DFT results

We ran r2SCAN meta-GGA on the (11-20) surface of Ba2PtAl (R3m) (4.4 Å film) and found that its average nearest-neighbor distance is 2.777 Å, its film thickness (nucleus to nucleus) is 3.014 Å and its minimum nearest-neighbour distance is 2.445 Å.
When an isolated sheet of Ti2SiAsTe2 (P-4m2) (3-layer stack) is calculated with r2SCAN+D3(BJ) (remark: doubtful), the workfunction is 4.8 eV.
We ran optB88-vdW on AlSbO4 (C2/m) and found that its calculated electronic band gap is 1.3 eV.
When Sb substituting for Sn in SrMgAlSn2 (I-4m2) (1 in 10) is calculated with r2SCAN+SOC, the electronic DOS in a window of about ±0.4 eV centered on the Fermi energy is 0.307 states/eV per atom.
When a (11-20) slab of MoPd3 (R-3m) (11.0 Å slab) is calculated with HISS, the calculated electronic band gap is 0.0 eV.
Experimentally, undoped InP (zincblende, F-43m) has a band gap of 1.42 eV. When an yttrium substitutional on indium (Y_In) in ZB InP (1 out of 16) is calculated with GW (G0W0@r2SCAN), the calculated maximum bandgap in the neighbourhood of the Fermi energy is 1.529 eV and the calculated energy gap between occupied and unoccupied states is 1.529 eV.
We ran HSE06 hybrid DFT on a (100) slab of LaIrPtSi2 (P4/nmm) (8.4 Å slab) and found that its workfunction is 4.2 eV.
We ran HSE06 hybrid DFT on SrS2 (C2/c) and found that its minimum nearest-neighbour distance is 2.109 Å.
When a (110) slab of ordered Cd0.5Zn0.5S (I-42d) (7.9 Å slab) is calculated with DFT (PBEsol), the surface formation energy is 0.5 J m-2.
We ran DFT (PBEsol) on a (110) film of TiNb (about 10 Å thick) and found that its lattice parameter a is 2.903 Å, its lattice constant b is 4.828 Å, its average nearest-neighbor distance is 2.728 Å and its thickness between the outermost atoms is 7.178 Å.
When a neutral carbon vacancy defect (v_C) in LiCO2 (P2_1/c) (supercell size: 32 atoms) is calculated with DD-PBE0, the calculated maximum bandgap in the neighbourhood of the Fermi energy is 7.128 eV and the calculated energy gap between occupied and unoccupied states is 7.128 eV.
We ran DFT (PBEsol) on PbSnSSe (R-3m) and found that its calculated electronic band gap is 0.0 eV.